When CsMg3ZnPAs2 (Pmm2) (-1.5% biaxial strain in the (010) plane, other dimensions held) is calculated with LDA, the CBM effective mass is 0.25 m₀.
When NaCl-type neptunium monoarsenide is calculated with PBEsol (remark: without LO-TO splitting), the highest-frequency Γ mode without LO–TO splitting is 195 1/cm.
When AlIn$_{2}$Sb$_{3}$ (Cmmm) is calculated with PBEsol, the volumetric mass density is 6.588 g/cm3, the average nearest-neighbor distance is 2.922 Å, the cell parameter a is 5.932 Å, the unit cell dimension b is 17.86 Å and the cell length c is 5.917 Å.
When Ag$_{3}$Al$_{5}$ (Pmmm) (using the Ag$_{3}$Sn$_{5}$ cell parameters) is calculated with HSE06, the electronic density of states near the Fermi level (within about 0.2 eV) is 0.394 states/eV per atom.
When Cr$_{4}$GaSe$_{4}$Te$_{4}$ (F-43m) (using the Mo$_{4}$GaTe$_{4}$Se$_{4}$ cell parameters) is calculated with MS1, the electronic density of states near the Fermi level (within about 0.4 eV) is 0.233 states/eV per atom, the degree of spin polarisation around E$_{F}$ is 80.43 % and the maximum atom-resolved spin moment is 2.936 μ_B.
We ran PBEsol+DMFT on C11b AlCr$_{2}$ ([001] axis strained uniaxially by +0.5%) and found that its largest long-lived d-shell local moment in the paramagnetic state is 0.272 μ_B, its maximum instantaneous local moment of a d shell is 1.950 μ_B and its quasiparticle mass enhancement factor m*/m$_{b}$ is 1.333.
We ran r2SCAN on Al$_{4}$CoCuNb$_{2}$ (R-3m) and found that its electronic density of states near the Fermi level (within about 0.2 eV) is 0.649 states/eV per atom.
When Ga4N3P (R3m) (at 2 GPa) is calculated with PBEsol, the electronic density of states near the Fermi level (within about 0.2 eV) is 0.073 states/eV per atom.
When ZrFeSi (P4/nmm) is calculated with MACE-MPA-0 (machine-learned potential) (remark: doubtful: it relaxed to a cell whose proportions differ from the given one's by over 8%), the G$_{VRH}$ is 90.15 GPa, the polycrystalline Young's modulus (Hill) is 230.3 GPa, the elastic stiffness constant C$_{11}$ is 272.9 GPa, the elastic stiffness constant C$_{12}$ is 131.5 GPa, the elastic stiffness constant C$_{13}$ is 126.1 GPa and the elastic stiffness constant C$_{33}$ is 240.7 GPa.
We ran LDA on Co3Ni (R-3m) (+3% biaxial strain in the (0001) plane) and found that its magnetic moment per atom is 1.4 Bohr magnetons per atom.
When titanium(II) chloride (Fmm2) is calculated with r2SCAN+rVV10, the average volume per atom is 19 Å3/atom.
We ran PET-MAD-S 1.6 (machine-learned potential) on F$_{4}$LaLi (P4/mmm) (remark: without LO-TO splitting) and found that its highest-frequency Γ mode without LO–TO splitting is 403 1/cm.
We ran WC on CrLi$_{2}$NaO$_{4}$ (I-42m) (under 10 GPa pressure) and found that its electronic density of states near the Fermi level (within about 0.2 eV) is 0.466 states/eV per atom, its degree of spin polarisation around E$_{F}$ is 100 % and its maximum atom-resolved spin moment is 0.917 μ_B.
When sulfur(IV) oxide (Aea2) (under 2 GPa pressure) is calculated with DD-r2SCANH, the calculated E$_{g}$ is 6.2 eV.
When CdPbSe$_{2}$ (P4/mmm) is calculated with PBEsol, the electronic density of states near the Fermi level (within about 0.2 eV) is 0.172 states/eV per atom and the average v$_{F}$ is 6.460 10⁵ m/s.
When Ce$_{2}$CuRuSi$_{2}$ (P-4m2) is calculated with PBEsol+SOC, the calculated E$_{g}$ is 0.0 eV.
We ran MACE-MPA-0 (machine-learned potential) on IrO$_{12}$Y$_{6}$ (R-3) ([0001] axis strained uniaxially by +3%) and found that its E$_{strain}$ is 6.521 meV atom⁻¹ and its σ (uniaxial, tension positive) is 4.827 GPa.
When Tl2CuMnCl6 (C2/m) (spins up-up-down) is calculated with LDA, the electronic density of states near the Fermi level (within about 0.4 eV) is 0.162 states/eV per atom, the degree of spin polarisation around E$_{F}$ is 23.23 % and the maximum atom-resolved spin moment is 3.563 μ_B.
We ran HSE06 on CuI$_{5}$Na$_{4}$ (R-3m) and found that its E$_{f}$ is -1.2 eV/atom.
When B$_{4}$InN$_{5}$ (Imm2) is calculated with r2SCAN, the hole effective mass (harmonic mean over directions) is 1.029 m₀ and the median photon energy hν for optical transitions is 10.56 eV.
We ran r2SCAN+SOC on LuTe$_{2}$Tl (P6$_{3}$/mmc) and found that its E$_{f}$ is -1.1 eV/atom.
We ran r2SCAN on Co$_{2}$RuTa (I4/mmm) and found that its cell parameter a is 3.707 Å, its cell length c is 7.413 Å, its volumetric mass density is 13.04 g/cm3, its average nearest-neighbor distance is 2.621 Å, its minimum first-shell coordination distance d$_{min}$ of Ru is 2.621 Å and its longest Ru–X distance (X = first-shell neighbor) is 2.621 Å.
We ran r2SCAN-L on Ir$_{2}$Pb$_{7}$Sn (Cm) (under biaxial strain of +1.5% in the (001) plane) and found that its electronic density of states near the Fermi level (within about 0.2 eV) is 0.468 states/eV per atom.
We ran r2SCAN on GeHf$_{2}$Si (Pmc2$_{1}$) and found that its E$_{f}$ is -0.8 eV/atom.
We ran PBEsol on Hf$_{2}$NiSbTi$_{4}$ (Pm) (under biaxial strain of -1.6% in the (100) plane) and found that its average volume per atom is 17 Å3/atom.
When PtCoO2 (R-3m) is calculated with PBEsol (remark: doubtful), the average v$_{F}$ is 5.793 10⁵ m/s.
We ran optB88-vdW on HfSi$_{8}$Ti$_{2}$Zr (Pm) (under biaxial strain of +0.8% in the (100) plane) and found that its electronic density of states near the Fermi level (within about 0.4 eV) is 0.295 states/eV per atom.
We ran SG4 on Ge$_{5}$Pb$_{6}$Sn$_{3}$ (Cm) and found that its electronic density of states near the Fermi level (within about 0.4 eV) is 0.189 states/eV per atom.
We ran HSE06 on intermetallic Sc₂RuCu (Fm3̄m) (remark: doubtful: it includes the strain energy of another functional's geometry) and found that its E$_{f}$ is -0.5 eV/atom.
When CoNiCu5 (Cm) is calculated with PBEsol, the magnetic moment per atom is 0.2 Bohr magnetons per atom.
When Co$_{2}$Np (R-3m) is calculated with PBEsol, the average volume per atom is 13 Å3/atom. In the lab, Co2Np (Fd-3m) shows a volume of 14.56 Å³/atom (diffraction).
We ran LDA on Co$_{2}$MnPb (Fm-3m) ([001] axis strained by +1.5%, remaining dimensions unchanged) and found that its magnetic moment per atom is 1.3 Bohr magnetons per atom.